DFT results

| crystal | space group | case | theory | remark | result | experiment |
|---|---|---|---|---|---|---|
| barium bismuth niobium oxide Ba2BiNbO6 | No. 148 | +2% biaxial strain in the (0001) plane | HISS | - | computed minimum direct energy gap 3.658 eV | Ba2BiNbO6 (double perovskite, R-3): smallest direct gap = 3.24 eV (film, UV-vis transmission and reflection) |
| Ti-Mo-Ir-Ag compound TiMo5IrAg | No. 25 | - | HSE06 | doubtful: it includes the strain energy of another functional's geometry | heat of formation 0.10 eV/atom | - |
| Mg3InGaO6 | R3m | - | MACE-MPA-0 (machine-learned potential) | - | elastic constant C44 51.21 GPa; Hill-averaged Poisson ratio 0.328; polycrystalline P-wave velocity 6.712 km/s; polycrystalline shear wave velocity 3.397 km/s; Debye temperature from elastic constants 492.5 K | - |
| Ta-Ir-Au compound TaIrAu | No. 44 | - | PBEsol | - | Hill-averaged Poisson ratio 0.320; polycrystalline P-wave velocity 4.488 km/s; polycrystalline shear wave velocity 2.309 km/s; Debye temperature from elastic constants 306.0 K | - |
| beta-Ga2O3 | No. 12 | +3% biaxial strain in the (010) plane | vdW-DF3-opt1 | - | mean atomic volume 11.1 A^3/atom | unstrained Ga2O3 (C2/m): volume = 10.44 Å³/atom (273 K, diffraction) |
| CsRb2NbSe3Te | Cm | - | PBEsol | doubtful: the cell and its end members may not have kept one structure | E_mix (ref. Rb3NbSe3Te and Cs3NbSe3Te, both R3m) -1.084 meV/atom | - |
| potassium strontium magnesium phosphide K2SrMgP2 | No. 115 | - | mBJ | - | electron effective mass m* 0.30 m_e | - |
| Mg5Se2Te3 | R3m | - | HISS | - | electron effective mass m* 0.23 m_e | - |
| Mo-Pt-Cu compound Mo2PtCu | No. 25 | - | SevenNet-0 (machine-learned potential) | - | heat of formation -0.13 eV/atom | - |
| sodium actinium yttrium sulfide Na2AcYS4 | No. 10 | - | HSE06 | - | computed energy band gap 3.43 eV | - |
| Mg-Rh-Pd compound Mg4RhPd | No. 123 | - | PET-OMAD-S (machine-learned potential) | without LO-TO splitting | ω_max(Γ) 325 cm-1 | - |
| PbCu2STeSe | No. 4 | - | PBEsol | - | near-Fermi-level density of states (DOS, window half-width ≈ 0.4 eV) 0.658 states/eV per atom; Hill-averaged shear modulus GH 7.27 GPa; VRH Young's modulus 20.88 GPa; Hill-averaged Poisson ratio 0.436; polycrystalline P-wave velocity 3.133 km/s; polycrystalline shear wave velocity 1.058 km/s | - |